At the HISS level, LuInSe2 (space group R3m) (-1% biaxial strain in the (0001) plane) shows a volume of 27 Å³ per atom.
At the HISS level, La2NbAsO8 (space group I-4m2, tetragonal) shows a volume of 16 Å³ per atom.
At the rMS-RPBEl level, Ra4SbP3H4 (space group R3m, rhombohedral) shows a volume of 29 Å³ per atom.
According to LDA, TiNi4Al5 (space group P4/mmm) has a volume of 12 Å³ per atom.
At the PET-OMat-S (machine-learned potential) level, CaY2Ru (space group P4/mmm, tetragonal) shows a volume of 28 Å³ per atom.
According to HSE06, MnAu2 (space group Immm) has a volume of 17 Å³ per atom.
According to HSE12s, ordered Ta0.5Nb0.5V2 (space group F-43m, cubic) has a volume of 15 Å³ per atom.
According to PBEsol, potassium hexafluoroniobate (space group Fm-3m, cubic) has a volume of 23 Å³ per atom. In the lab, KNbF6 (P-4c2) shows a volume of 16.85 Å³/atom (diffraction).
According to PBEsol, Ni2SiO4 (space group Fd-3m) (+1.5% biaxial strain in the (111) plane) has a volume of 9 Å³ per atom. Experimentally, unstrained Ni2SiO4 (Fd-3m) has a volume of 9.30 Å³/atom (296 K, diffraction).
At the PBEsol level, KHI2 (space group R-3m, rhombohedral) shows a volume of 45 Å³ per atom.
At the r2SCAN level, Mn2Co3In (space group Cmmm, orthorhombic) shows a volume of 13 Å³ per atom.
According to vdW-DF2, ZrSe2I2 (space group C2/m) has a volume of 36 Å³ per atom.
According to HSE06, ZrNbSn (space group I4/mmm) (+1% biaxial strain in the (110) plane) has a volume of 21 Å³ per atom.
According to vdW-DF-cx, Cd3SeTe2 (space group P3m1) has a volume of 33 Å³ per atom.
According to MACE-MPA-0 (machine-learned potential), CsK3Au2As2 (space group Pm, monoclinic) has a volume of 33 Å³ per atom.
At the vdW-DF-cx level, W2RhCu (space group I4/mmm, tetragonal) shows a volume of 14 Å³ per atom.
At the r2SCAN level, SrH2PbO2BrCl (space group Cm, monoclinic) shows a volume of 19 Å³ per atom.
At the r2SCAN level, Ir2RhAl3 (space group Cmmm, orthorhombic) shows a volume of 13 Å³ per atom.
According to HSEsol, Co3In2B2 (space group Cmmm) has a volume of 12 Å³ per atom.
At the r2SCAN level, hexagonal magnesium diboride (+3% uniaxial strain along [11-20]) shows a volume of 10 Å³ per atom. Measurements on unstrained MgB2 (P6/mmm) find a volume of 9.68 Å³/atom (diffraction).
At the r2SCAN level, CsRbIn2O2 (space group Cm, monoclinic) shows a volume of 27 Å³ per atom.
According to PBEsol, RbAgSe (space group P63/mmc, hexagonal) has a volume of 29 Å³ per atom.
At the HSE06 level, ordered Cd0.25Mg0.75Te (space group Pmm2, orthorhombic) shows a volume of 34 Å³ per atom.
At the HSE06+D3(BJ) level, TaCdI4 (space group C2/m, monoclinic) (remark: doubtful: the cells may be in different spin or electronic states, so their differences needn't come from the stated change) shows a volume of 31 Å³ per atom.